Simulation summary

optB88-vdW run on Sc2PN (P4/mmm), 1.5 GPa finished: volume = 15.1 Å³ per atom
SevenNet-l3i5 (machine-learned potential) run on Ru2Cu3 (I4/mmm) finished: volume = 12.8 Å³ per atom
LDA run on Ga3ScO6 (R-3) finished: volume = 10.3 Å³ per atom
r2SCAN run on NbTaAl (Imma) finished: volume = 17.6 Å³ per atom
PBEsol run on Al2PAs (P3m1) finished: volume = 21.6 Å³ per atom
SevenNet-l3i5 (machine-learned potential) run on Sr2AgAuCu2Si4 (C222) finished: volume = 19.0 Å³ per atom
TM run on Pd2In3 (P-3m1) finished: volume = 19.6 Å³ per atom
r2SCAN run on Ta2O5 (Cmmm), 6 GPa finished: volume = 13.5 Å³ per atom; vs lab value: Ta2O5 (Pmmm) at ambient pressure: volume 12.73 Å³/atom (diffraction)
rMS-RPBEl run on La3Au3Bi2SbH3 (R3) finished: volume = 21.5 Å³ per atom
optB88-vdW run on ScZnIn (F-43m) finished: volume = 21.4 Å³ per atom
PBEsol+D3(BJ) run on Cs6OS2 (P-3m1) finished: volume = 33.0 Å³ per atom
r2SCAN run on Zr2Co (I4/mcm) finished: volume = 18.4 Å³ per atom; vs lab value: volume 18.62 Å³/atom (diffraction)
PBEsol run on PtBiS (P213) finished: volume = 20.7 Å³ per atom
MS-B86bl run on Y3C2 (P-3m1) finished: volume = 21.4 Å³ per atom
PET-OMat-S (machine-learned potential) run on Li5Ag3 (Cmmm) (remark: doubtful: it relaxed to a cell whose proportions differ from the given one's by over 8%) finished: volume = 16.4 Å³ per atom
LDA run on HgTl2PbCl4 (C2/m) finished: volume = 27.3 Å³ per atom